DFT results

Compound & Symmetry & Method & Remark & Result & observed \\
\hline
niobium monophosphide (NbP) & P6_3/mmc & PET-OMAD-S (machine-learned potential) & doubtful: it relaxed to a cell whose proportions differ from the given one's by over 8% & elastic constant C44 76.86 GPa; Poisson's ratio (Hill) 0.376; speed of sound (longitudinal, polycrystalline) 5.875 km s⁻¹; polycrystalline shear wave velocity 2.621 km s⁻¹; elastic Debye temperature θD 350.8 K & - \\
Li3Pb & Fm-3m & r2SCAN meta-GGA & - & elastic constant C44 33.96 GPa; Poisson's ratio (Hill) 0.225 & - \\
InGa3Se2S2 & P3m1 & MACE-MPA-0+D3(BJ) (machine-learned potential) & - & elastic constant C44 14.36 GPa & - \\
Rb4PtNiH4 & P4/mmm & MACE-MPA-0 (machine-learned potential) & - & elastic constant C44 3.67 GPa; Poisson's ratio (Hill) 0.307; speed of sound (longitudinal, polycrystalline) 2.309 km s⁻¹; polycrystalline shear wave velocity 1.220 km s⁻¹; elastic Debye temperature θD 141.0 K & - \\
beta-cobalt metal & - & DFT (PBE) & doubtful & elastic constant C44 209.8 GPa & C44 92 GPa (298 K) \\
In2PAs & I-42d & DFT (PBEsol) & - & elastic constant C44 39.13 GPa; Poisson's ratio (Hill) 0.292; theoretical Vickers hardness (Hv, empirical model) 4.421 GPa; speed of sound (longitudinal, polycrystalline) 4.377 km s⁻¹; polycrystalline shear wave velocity 2.370 km s⁻¹; elastic Debye temperature θD 263.4 K & - \\
Mo6RhPt & P4/mmm & PET-MAD-S 1.6 (machine-learned potential) & - & elastic constant C44 105.5 GPa; Poisson's ratio (Hill) 0.382; speed of sound (longitudinal, polycrystalline) 5.078 km s⁻¹; polycrystalline shear wave velocity 2.220 km s⁻¹; elastic Debye temperature θD 300.9 K & - \\
rock-salt scandium monoantimonide & Fm-3m & DFT (PBEsol) & - & elastic constant C44 23.49 GPa; Poisson's ratio (Hill) 0.277; speed of sound (longitudinal, polycrystalline) 4.661 km s⁻¹; polycrystalline shear wave velocity 2.587 km s⁻¹; elastic Debye temperature θD 295.6 K & - \\